Crystal  Symmetry  System  Theory  Remark  Result  experiment
BSe  P63/mmc  -  LDA  -  DOS near EF (about ±0.2 eV) 0.198 states/eV per atom; average vF 10.78 10⁵ m/s; relative total energy (R-3m phase taken as zero) 1130 meV/atom  -
Ti4RuAu  P4/mmm  +3.6% uniaxial strain along [001]  PET-OMat-S (machine-learned potential)  -  volume per atom 16 Å^3/atom  -
RbSbSeTe  #160  on the lattice of KSbSeTe  B3PW91  -  calculated Eg 1.7 eV  -
Co-Pt compound Co₂Pt  #164  -  PET-OMat-S (machine-learned potential)  -  Voigt–Reuss–Hill shear modulus 101.2 GPa; isotropic Young's modulus in the Voigt–Reuss–Hill (VRH) scheme 261.6 GPa; second-order elastic constant C11 385.3 GPa; second-order elastic constant C12 149.0 GPa; second-order elastic constant C13 113.9 GPa; second-order elastic constant C33 369.6 GPa  -
Ti-Nb-Al compound Ti₆NbAl₅  #10  -  r2SCAN  -  volume per atom 16 Å^3/atom  -
Al₂BN₂Sb  #156  -  PET-OMAD-S (machine-learned potential)  doubtful: it includes the strain energy of another functional's geometry  formation energy -0.5 eV/atom  -
CdPtF₆ (cadmium platinum fluoride)  #163  -  SevenNet-0 (machine-learned potential)  -  bulk modulus K 35 GPa  -
UAsSe  P4/nmm  -  r2SCAN  -  DOS near EF (about ±0.2 eV) 0.695 states/eV per atom; DOS spin polarization near EF 80.93 %; largest atomic spin magnetic moment 2.424 μB  ordered moment 1.36 μB (for U, neutron diffraction)
AsCdSbSn  #9  -  MACE-MPA-0 (machine-learned potential)  -  formation energy -0.1 eV/atom  -
As₂Ga₆PSb₃  #1  -  PET-MAD-S 1.6 (machine-learned potential)  -  formation energy -0.3 eV/atom  -
Pd-Cd-In compound Pd₂CdIn₅  #38  at 3 GPa  WC  -  DOS near EF (about ±0.2 eV) 0.316 states/eV per atom  -
Pt-Li compound Pt₇Li₃  #12  -  PBEsol  -  avg. NN distance at the Pt site (12 neighbors) 2.704 Å  -
V₃Se₄ (vanadium selenide)  #2  +2.25% uniaxial strain along [100], other dimensions held  HSE12s  -  net magnetic moment μ 0.0 μB/atom  -
CaSnN₂ (calcium tin nitride)  #129  -  r2SCAN  -  me* 0.21 m0  -
C₁₆H₃₀Si₂  #2  at 2 GPa  TASK  -  orientationally averaged effective hole mass (harmonic average) 2.362 m0  -
Ag-Ni compound Ag₈Ni  #139  -  PET-OMat-S (machine-learned potential)  -  bulk modulus K 96 GPa  -
Na2ScAsSe2S2  P2/m  on the lattice of Na2ScSbSe2S2  PBEsol  -  me* 0.25 m0  -
Ga3In3P2Sb4  Cm  -  LDA  -  calculated Eg 0.0 eV  -
MnCoLiAu6  Cm  -  r2SCAN  -  formation energy -0.2 eV/atom  -
GeS₄Zn₃  #25  -  HISS  -  calculated lowest direct bandgap 2.658 eV; orientationally averaged effective hole mass (harmonic average) 0.745 m0  -
Rh₄CoSi₂ (rhodium cobalt silicide)  #166  -  PBEsol  -  lowest q = 0 optical phonon frequency ν_opt (minus sign if imaginary) 142.6 cm⁻¹  -
Ta-W-Mo compound Ta₂WMo₆  #12  -1% uniaxial strain along [001]  r2SCAN  -  lattice constant a 13.18 Å; b lattice parameter 4.501 Å; c 5.227 Å; density ρ 12.89 g cm⁻³; mean nearest-neighbour (NN) spacing 2.729 Å; d_min(Mo–first shell) 2.719 Å  -
Ti-Nb-V compound Ti₃Nb₂V₂  #12  -  PBEsol  -  lowest q = 0 optical phonon frequency ν_opt (minus sign if imaginary) 74.32 cm⁻¹  -
Ti₄NbN₄ (titanium niobium nitride)  #87  -  PBEsol  -  bulk modulus K 265 GPa  -
Mg4CdHgSn2Se8  Pm  -  r2SCAN  -  formation energy -0.9 eV/atom  -
Hf2Ir2Co2InSn  P-4m2  -  PET-OMat-S (machine-learned potential)  without LO-TO splitting  highest-frequency Γ mode without LO–TO splitting 194 cm⁻¹  -
CrV₂ZnN (chromium vanadium zinc nitride)  #123  -  PBEsol  -  formation energy -0.5 eV/atom  -
lithium orthoantimonate (Li₃SbO₄)  #139  -  r2SCAN  -  volume per atom 9 Å^3/atom  Li3SbO4 (P2/c): volume 9.49 Å³/atom (293 K, diffraction)
tungsten(VI) oxytetrafluoride (WOF₄)  #15  -  r2SCAN+rVV10  -  calculated Eg 4.9 eV  -
cadmium silicon diphosphide (CdSiP₂)  #122  +1.5% biaxial strain in the (001) plane, other dimensions held  HSE06  -  calculated Eg 2.0 eV  unstrained CdSiP2 (chalcopyrite, I-42d): band gap 2.2 eV (298 K)
Ni-Cu-In compound Ni₂CuIn  #123  -  HSE06  doubtful: it includes the strain energy of another functional's geometry  formation energy -0.1 eV/atom  -
Zr-Ta compound Zr₅Ta  #189  -  EAM (force field)  -  volume per atom 22 Å^3/atom  -